DFT results

At the LDA level, trigonal Te [P3221] (at 0.5 GPa) (remark: without LO-TO splitting) shows a highest zone-center phonon frequency of 125 cm-1. Experimentally, Te (trigonal, P3121) at ambient pressure has a highest zone-centre phonon of 140 cm⁻¹ (300 K, Raman scattering).
At the PBEsol level, PbAl2HfO6 [R32, rhombohedral] shows a theoretical band gap of 2.43 eV.
At the PBEsol level, Fe2CoPt [Cmcm, orthorhombic] shows a density of states within about 0.2 eV of the Fermi level of 0.804 states/eV per atom, a spin polarisation near the Fermi level of -53.02 % and a largest spin moment on one atom of 2.673 μB.
At the PBEsol level, cubic cesium lead bromide shows a hole mass (harmonic mean over directions) of 0.134 m_e. Measurements on CsPbBr3 (Pnma) find a hole mass of 0.24 m_e (single crystal, angle-resolved photoelectron spectroscopy).